DFT results

| crystal | space group | system | functional | remark | result | experiment |
|---|---|---|---|---|---|---|
| MnO | No. 166 | (0001) biaxial strain, ε = -1% | PET-OMat-S (machine-learned potential) | - | mean atomic volume 11.4 Å³ per atom | unstrained MnO (Fm-3m): volume 10.97 Å³/atom (diffraction) |
| CoCu | No. 141 | - | r²SCAN | doubtful: it includes the strain energy of another functional's geometry | formation energy per atom 0.15 eV per atom | - |
| tetragonal PbTiO3 | P4mm | +0.8% biaxial strain in the (001) plane | HSE03 | - | calculated band gap 2.61 eV | - |
| Ba3GaPO7 | No. 186 | - | r²SCAN | doubtful: it includes the strain energy of another functional's geometry | formation energy per atom -2.84 eV per atom | - |
| Nd2PtO4 | No. 65 | lattice fixed to that of Nd2NiO4 | GGA-PBEsol | - | total magnetic moment per atom 0.00 μ_B/atom | - |
| GeVCSn | No. 156 | - | GGA-PBEsol | - | formation energy per atom 0.70 eV per atom | - |
| BiSbSe3 | - | sheet, +2.4% biaxial strain in its plane | GGA-PBEsol | - | lowest zone-centre optic mode frequency (negative when imaginary) 45.50 cm^-1 | - |
| Mg2Al5 | No. 139 | uniaxial strain ∥ [110]: -1.2% | WC | - | density of states N(E) averaged over approximately E_F ± 0.2 eV 0.386 states/eV per atom | - |